{"formula": "LaGe", "sg": "Cmcm", "xc": "phonons alone in r2SCAN, at 300 K", "mean free path of electrons at 300 K in r2SCAN, with any correction for spin-orbit coupling [nm]": 3.5, "phonon-limited resistivity at 300 K in r2SCAN, with any correction for spin-orbit coupling [μΩ cm]": 66.12}
{"formula": "RbPbAsO4", "sg": "P2_1/m", "xc": "r2SCAN+rVV10 with the gap of HSE06, with independent particles", "film's extinction coefficient k at 365 nm": 0.00, "film's refractive index n at 365 nm": 2.02}
{"formula": "Ba3Sn2", "sg": "P4/mbm", "case": "temperature: 300", "xc": "r²SCAN", "remark": "without scattering by electrons or spins; metallic, and in good metals electrons carry most of the heat; the lattice part leaves out scattering by electrons, so may be too high", "lattice thermal conductivity in its best direction at 300 K by the Boltzmann equation in r2SCAN [W/(m K)]": 0.89, "mean lattice thermal conductivity with one isotope of each element at 300 K by the Boltzmann equation in r2SCAN [W/(m K)]": 0.89, "lattice thermal conductivity along a at 300 K by the Boltzmann equation in r2SCAN [W/(m K)]": 0.89, "lattice thermal conductivity along b at 300 K by the Boltzmann equation in r2SCAN [W/(m K)]": 0.89, "lattice thermal conductivity along c at 300 K by the Boltzmann equation in r2SCAN [W/(m K)]": 0.87}
{"formula": "ScHf", "sg": "P-6m2", "xc": "r²SCAN", "volume [Å³ per atom]": 23.2}
{"formula": "K2GeP2", "sg": "Ibam", "xc": "HSE", "calculated least direct gap [eV]": 2.16}
{"formula": "Sr2V3O9", "sg": "Cc", "case": "gap: HSE06, wavelength: 193, period: 100, width: 30, height: 200", "xc": "Meep, on r2SCAN+U with the gap of HSE06", "wire-grid extinction ratio at 193 nm [dB]": 49.3, "wire-grid transmittance at 193 nm [%]": 18}
{"formula": "La2Sc2Ga2O", "sg": "I4/mmm", "xc": "r²SCAN", "magnetic moment [μB per atom]": 0.00}
{"formula": "BaCd2P2", "sg": "P-3m1", "xc": "HSE", "volume [Å³ per atom]": 25.7}
{"formula": "ordered Hf0.25Zr0.75N", "sg": "P-3m1", "xc": "revTPSS", "density [g/cm³]": 8.85, "states at Fermi level [per eV per atom]": 0.10}
{"formula": "Zn2MoO4(SO3)", "sg": "P2_1", "xc": "HSE", "magnetic moment [μB per atom]": 0.00}
{"formula": "B1 NbC", "observed": "band gap 0 eV (NaCl type, a metal, no gap)", "xc": "r2SCAN+rVV10", "calculated band gap [eV]": 0.00}
{"formula": "CaZn7O8", "sg": "P3m1", "xc": "HSE", "remark": "or more", "least vertical distance from the electrons' band to the next, near its edge, in HSE06 [eV]": 3}
{"formula": "(10-10) MnFe8 surface", "sg": "R-3", "xc": "r²SCAN", "work function [eV]": 4.67}
{"formula": "BaS3", "sg": "Aea2", "observed": "BaS3 (P-421m): optical gap 2.6 eV (give or take 0.1, at room temperature, from a Tauc plot of transmittance, on a polycrystalline film)", "xc": "HSE", "calculated least direct gap [eV]": 2.11}
{"formula": "VSb2O5", "sg": "Pnma", "xc": "r2SCAN+U", "magnetic moment [μB per atom]": 0.00}
{"formula": "Ga2Si2O7", "sg": "P2_1/c", "xc": "HSE", "static dielectric constant": 8.1}